Computed values

Within PET-OMAD-S (machine-learned potential), rhombohedral Sn$_2$Si$_5$ (R3m) is found to have a cell volume per atom of 24 A^3/atom.
Within WC, tetragonal CdMgNa$_4$ (I422) is found to have a cell volume per atom of 31 A^3/atom.
Cu2Sb3Sn (Amm2) (at 1.5 GPa) was studied in PBEsol, where its cell volume per atom equals 21 A^3/atom.
Experiment gives NiAs (P63/mmc) a volume of 14.07 Å³/atom (diffraction). nickeline (NiAs) was studied in MACE-MPA-0 (machine-learned potential), where its cell volume per atom equals 15 A^3/atom.
In the lab, NbPO5 (P4/n) shows a volume of 11.97 Å³/atom (diffraction). NbPO5 (P4/nmm) was studied in PBE, where its cell volume per atom equals 13 A^3/atom.
Within r²SCAN+D3(BJ), trigonal MoSeS (P$\bar{3}$m1) (-1.6% equibiaxial strain in (0001)) is found to have a cell volume per atom of 19 A^3/atom.
tetragonal Nb$_2$EuO$_6$ (P4/mmm) was studied in PBEsol, where its cell volume per atom equals 14 A^3/atom.
Within rev-vdW-DF2, orthorhombic InB$_2$N$_3$ (Cmcm) is found to have a cell volume per atom of 10 A^3/atom.
As measured, CdTe (F-43m) has a volume of 34.01 Å³/atom (diffraction). Within LDA, wurtzite CdTe (P63mc) is found to have a cell volume per atom of 34 A^3/atom.
Within PBE, tetragonal Mg$_2$TeS (P$\bar{4}$m2) is found to have a cell volume per atom of 28 A^3/atom.
orthorhombic ZnNiV (Imm2) was studied in PET-OMat-S (machine-learned potential), where its cell volume per atom equals 12 A^3/atom.
orthorhombic Nb$_3$ZrSi$_2$Ge$_2$ (Pmm2) (-0.8% equibiaxial strain in (001)) was studied in PBEsol, where its cell volume per atom equals 16 A^3/atom.